Simulation summary

1. Ta4Cu (space group #87): DFT-LDA density of states within about 0.2 eV of the Fermi energy 1.023 states/eV per atom
2. Sr3Fe2O4Br2 (space group #139): DFT (PBEsol) total magnetic moment per atom 0.58 Bohr magnetons per atom
3. C10H14MgN4O8 (space group #2), (001) biaxial strain, ε = +0.75%: r2SCAN+D3(BJ) V/N 9.2 A^3/atom; vs expt.: unstrained C10H14MgN4O8 (P-1): volume = 9.69 Å³/atom (293 K, diffraction)
4. Bi2LaGaO6 (space group #146): DFT (PBEsol) ΔEf -1.92 eV/atom
5. Co2PtPdSi2 (space group #115): DFT-LDA ΔEf -0.51 eV/atom
6. VTe3 (space group Cmcm): SG4 density of states within about 0.2 eV of the Fermi energy 0.520 states/eV per atom
7. C3H20Cl2N2O5Pt (space group #2), at a pressure of 0.5 GPa: HSE06+D3(BJ) calculated electronic band gap 3.76 eV
8. SnSb2O6 (space group P-31m): DFT (PBEsol) ε(0) 24.0
9. In7Te (space group #225), uniaxially strained by +0.75% along [110]: DFT (PBEsol) (remark: doubtful: the k-mesh, or the interpolation on it, may be too coarse) V/N 26.7 A^3/atom
10. In2Ga3P5 (space group #44), +1.6% biaxial strain in (100), no Poisson relaxation: HSE06 hybrid DFT calculated electronic band gap 1.61 eV; vs expt.: Ga0.6In0.4P (alloy, F-43m): optical gap = 1.85 eV (continuous film 3-3.5 nm thick on GaP(111), ion-implanted and annealed, light absorption edge extrapolation)
11. Sr2S3 (space group #2): optB88-vdW (remark: doubtful) effective mass of electrons 0.44 m_e
12. Ba2La2Cu2Se3S3 (space group #6), (001) biaxial strain, ε = +4.5%: r2SCAN meta-GGA E(ε) − E(0) 30.30 meV/atom, average in-plane stress (σxx + σyy)/2 (tensile > 0) 3.516 GPa
13. PbCo2F6 (space group #162): MS-PBEl total magnetic moment per atom 0.67 Bohr magnetons per atom
14. SrPdCu4 (space group #187), (0001) biaxial strain, ε = -0.75%: DFT (PBEsol) V/N 15.6 A^3/atom
15. CS2 (space group Cmce), +4.5% biaxial strain in the (010) plane: DSH calculated Eg (direct) 6.241 eV
16. Ca2OsBiO6 (space group #148), -3% biaxial strain in (0001), no Poisson relaxation: HSE12 (remark: doubtful: the result may have an error that comes from the set-up or the analysis) median energy of optical excitations 7.628 eV
17. Co2Pt3Ni2 (space group #107): SevenNet-0 (machine-learned potential) ΔEf 0.04 eV/atom
18. cassiterite (tin dioxide): HSE06 hybrid DFT calculated Eg (direct) 2.792 eV; vs expt.: optical gap = 3.63 eV (powder, diffuse reflectance)
19. CdHgSe2 (space group #160): DFT (PBEsol) ρ 6.828 g/cm3, mean nearest-neighbor separation 2.647 Å, unit cell dimension a 4.330 Å, unit cell dimension c 42.32 Å, ⟨d⟩ from the Hg site to its 4 NNs 2.656 Å
20. CsYMnCl6 (space group P-31m): HSE06 hybrid DFT ρ 2.700 g/cm3, mean nearest-neighbor separation 2.693 Å, unit cell dimension a 6.966 Å, unit cell dimension c 14.33 Å
21. Mo2NbSe2Te4 (space group P3m1): rev-vdW-DF2 V/N 24.8 A^3/atom
22. RbAuSe (space group #63): HSE06 hybrid DFT calculated Eg (direct) 2.988 eV
23. CsAg2Br3 (space group Cmcm): SevenNet-0 (machine-learned potential) lowest q = 0 optical phonon frequency ν_opt (minus sign if imaginary) 17.54 cm⁻¹
24. Fe3Mn2 (space group #139): PET-OMat-S (machine-learned potential) V/N 11.3 A^3/atom